We ran r²SCAN on tetragonal Zn₃CdO₄ (space group I4̄2m) (in the MgZn₃O₄ lattice) and found that its computed direct band gap is 0.730 eV. Experimentally, Zn3CdO4 (alloy, P63mc) has a band gap of 2.46 eV (film, near-band-edge luminescence).

When hexagonal TaZrN₂ (space group P6̄m2) is calculated with GGA-PBE, the enthalpy of formation is -1.2 eV per atom.

We ran PET-OMAD-S (machine-learned potential) on tetragonal lanthanum oxyfluoride and found that its volume per atom is 17 Å3/atom. Measurements on LaOF (P4/nmm) find a volume of 16.32 Å³/atom (diffraction).

We ran GGA-PBE on orthorhombic B₅N₂As₃ (space group Imm2) (at a pressure of 16 GPa) and found that its largest B–ligand distance in the first coordination shell is 1.714 Å and its dilatation ΔV/V is -7.395 %.

When orthorhombic MoW₃O₁₂ (space group Pmm2) (under uniaxial strain of +0.8% in the [010] direction) is calculated with GGA-PBE, the largest O–ligand distance in the first coordination shell is 1.916 Å and the average transverse strain is -0.313 %.

We ran PET-MAD-S 1.6+D3(BJ) (machine-learned potential) on ZnS (space group P63/mmc) (started as P63/mmc) and found that its volume per atom is 22 Å3/atom. In experiments on ZnS (4-layer polytype, P63mc), the volume is 19.81 Å³/atom (diffraction).

We ran RPBE on tetragonal RhLaSi₃ (space group I4mm) and found that its volume per atom is 19 Å3/atom.

We ran GGA-PBEsol on full-Heusler Ni₂MnGe (at a pressure of 2.5 GPa) and found that its net magnetization is 0.9 μ_B/atom.